crystal	symmetry	system	method	result	observed
N$_{2}$Sr$_{2}$Y	No. 166	-	r2SCAN+rVV10	shear modulus 16 GPa; Young's modulus 44 GPa	-
Ta10C9	R-3m	-	DFT-r2SCAN	bulk modulus 324 GPa	-
AlN	No. 223	-	DFT-r2SCAN	volume 13 Å³/atom	AlN (P63mc): volume 10.43 Å³/atom (diffraction)
O$_{8}$Pb$_{3}$Sn	No. 71	-	DFT-r2SCAN	volume 14 Å³/atom	-
xenotime YPO4	I41/amd	-	DFT-r2SCAN	magnetic moment 0.0 μB/atom	-
thiospinel Co$_{2}$S$_{4}$Zn	-	-	HSEsol	formation energy -0.7 eV/atom	-
C$_{2}$Sr-II	-	-	DFT-HSE06	calculated band gap 3.4 eV	-
Al$_{2}$Zr	No. 191	-	DFT-r2SCAN	magnetic moment 0.0 μB/atom	-
Be$_{4}$Se$_{3}$Te	No. 31	carriers: holes	HSE06 with spin-orbit coupling where it matters, averaged at 300 K, over all directions	mean hole mass in HSE06 0.51 mₑ	-
Ge$_{3}$SiTa$_{2}$	No. 151	(2-1-11) slab	DFT-r2SCAN	surface energy 1.7 J/m2	-
HgLa$_{2}$O$_{6}$Pd	No. 14	-	DFT-r2SCAN	volume 14 Å³/atom	-
Pt$_{2}$STe$_{3}$	No. 186	(0001) slab	r2SCAN+rVV10	surface energy 0.2 J/m2	-